First-principles data

OFR2 predicts that intermetallic Ni2VGa [Fm-3m, cubic] has a cell parameter a of 5.725 angstrom. In experiments on it, a = 5.806 Å (diffraction). r2SCAN+D4 predicts that rock-salt RbH [Fm-3m, cubic] has a cell parameter a of 5.957 angstrom. Experimentally, it has a = 6.049 Å (B1). HSE06 hybrid DFT predicts that Heusler Ru2TiSn [Fm-3m, cubic] has a cell parameter a of 6.224 angstrom. vdW-DF3-opt2 predicts that Heusler LiPd2Ge [Fm-3m] has a cell parameter a of 6.033 angstrom. Experimentally, it has a = 6.01 Å (Heusler (L2_1A type), X-ray diffraction). r2SCAN+rVV10 gives perovskite BaSnO3 a cell parameter a of 4.118 angstrom. When it is measured, a = 4.116 Å (cubic). optB86b-vdW gives tetragonal TlInSe2 a cell parameter a of 8.063 angstrom and a c-axis lattice parameter of 6.897 angstrom. In the lab, it shows a = 8.075, c = 6.847 Å (diffraction). BLYP gives tetragonal spinel LiZnNbO4 a cell parameter a of 6.196 angstrom and a c-axis lattice parameter of 8.555 angstrom. Experimentally, it has a = 6.082 Å (tetragonally distorted spinel). r2SCANh gives SrFe2As2 [I4/mmm] a cell parameter a of 3.983 angstrom and a c-axis lattice parameter of 12.918 angstrom. In experiments on it, a = 3.928, c = 12.392 Å (tetragonal ThCr2Si2-type (122), powder X-ray diffraction). r2SCAN+D4 predicts that Nd3Ga3Ge2O10S3 [P-62c, hexagonal] has a cell parameter a of 10.026 angstrom and a c-axis lattice parameter of 7.337 angstrom. Measurements on it find a = 10.016, c = 7.337 Å (hexagonal, single crystal). LAK predicts that RbAg2SbS4 [P3221, trigonal] has a cell parameter a of 6.790 angstrom and a c-axis lattice parameter of 16.986 angstrom. Experiment gives RbAg2SbS4 (P3221) a = 6.63, c = 16.7 Å (diffraction). DFT (PBE) gives the zirconium selenide ZrSe3 [P21/m, monoclinic] a cell parameter a of 5.482 angstrom, a lattice parameter b of 3.781 angstrom, a c-axis lattice parameter of 10.330 angstrom and a lattice angle β of 96.90 deg. When it is measured, a = 5.411, b = 3.749, c = 9.44 Å (on the paper's own axes). rev-vdW-DF2 gives Ni2B [I4/mcm] a cell parameter a of 4.952 angstrom and a c-axis lattice parameter of 4.253 angstrom. As measured, it has a = 4.989, c = 4.246 Å (CuAl2 type, X-ray powder diffraction). r2SCAN meta-GGA predicts that Hg2SO4 [P2/c, monoclinic] has a cell parameter a of 6.310 angstrom, a lattice parameter b of 4.460 angstrom, a c-axis lattice parameter of 8.417 angstrom and a lattice angle β of 92.28 deg. Experimentally, it has a = 6.277, b = 4.429, c = 8.36 Å (single crystal, 295 K, single-crystal X-ray diffraction, on the paper's own axes). MS2 predicts that LaV2Al20 [Fd-3m] has a cell parameter a of 14.486 angstrom. In the lab, it shows a = 14.622 Å (diffraction). PBE0 predicts that dreyerite (BiVO4) has a cell parameter a of 7.310 angstrom and a c-axis lattice parameter of 6.410 angstrom. As measured, it has a = 7.307, c = 6.466 Å. r2SCAN+D4 predicts that Tl2TeI6 [P21/c, monoclinic] has a cell parameter a of 7.826 angstrom, a lattice parameter b of 8.375 angstrom, a c-axis lattice parameter of 13.762 angstrom and a lattice angle β of 123.93 deg. In experiments on it, a = 7.765, b = 8.174, c = 13.756 Å (X-ray powder diffraction, on the paper's own axes).